First-principles data

crystal & space group & system & method & remark & result & measured \\
\hline
YAlO$_{3}$ (yttrium monoaluminate) & R-3c & - & MACE-MPA-0 (machine-learned potential) & without LO-TO splitting & highest zone-center phonon frequency 748 cm-1 & - \\
CoAgCu & P3m1 & (0001) plane strained biaxially by -4.5%, remaining dimensions unchanged & PBEsol & doubtful & mean in-plane stress, positive in tension -25.52 GPa & - \\
Na$_{2}$CoGe$_{2}$O$_{6}$ & Fdd2 & - & PBE+U & - & net magnetic moment 0.3 μB/atom & - \\
Fe$_{2}$PdNi & P4/mmm & - & EAM (force field) & doubtful: it relaxed to a cell whose proportions differ from the given one's by over 8% & elastic constant C44 98.56 GPa; Poisson's ratio (Hill average) 0.359 & - \\
SnGe$_{2}$O$_{6}$ & C222 & - & PBE & - & lattice constant a 5.533 Å; lattice constant b 9.891 Å; lattice constant c 6.177 Å; density 3.536 g/cm³; mean distance to the nearest neighbour 1.773 Å & - \\
Cu$_{6}$S$_{4}$SeTe & P3m1 & - & PBEsol & - & lowest optical phonon at the zone centre (negative if imaginary) 26.08 cm⁻¹ & - \\
Ga3InN4 & Cm & - & PBEsol & - & volume 12 Å³/atom & - \\
rutile hafnium(IV) oxide & - & - & PBE0@PBE & - & computed smallest direct gap 6.502 eV & HfO2 (monoclinic, P21/c): smallest direct gap = 5.61 eV (powder, 300 K, diffuse reflectance) \\
PbSi$_{3}$C$_{4}$ & P3m1 & - & PBEsol & - & hole mass (harmonic mean over directions) 0.586 m_e; shear modulus (Hill average) 130.3 GPa; Young's modulus (Hill average) 315.2 GPa; elastic constant C11 371.3 GPa; elastic constant C12 96.12 GPa & - \\
Mg5In & P-62m & - & PET-MAD-S 1.6 (machine-learned potential) & - & volume 23 Å³/atom & - \\
NaH$_{6}$SO$_{6}$F & R3 & - & PBEsol & - & mean electron effective mass 0.64 m_e & - \\
Bi$_{3}$InS$_{3}$Se$_{3}$ & R3m & (001) biaxial strain, ε = -1% & PBE+D3(BJ) & - & lattice constant c 55.95 Å; density 6.928 g/cm³; mean distance to the nearest neighbour 2.779 Å; shortest distance from Bi to its first shell of neighbours 2.725 Å; longest distance from Bi to its first shell of neighbours 3.057 Å; strain normal to the (001) plane 1.091 % & - \\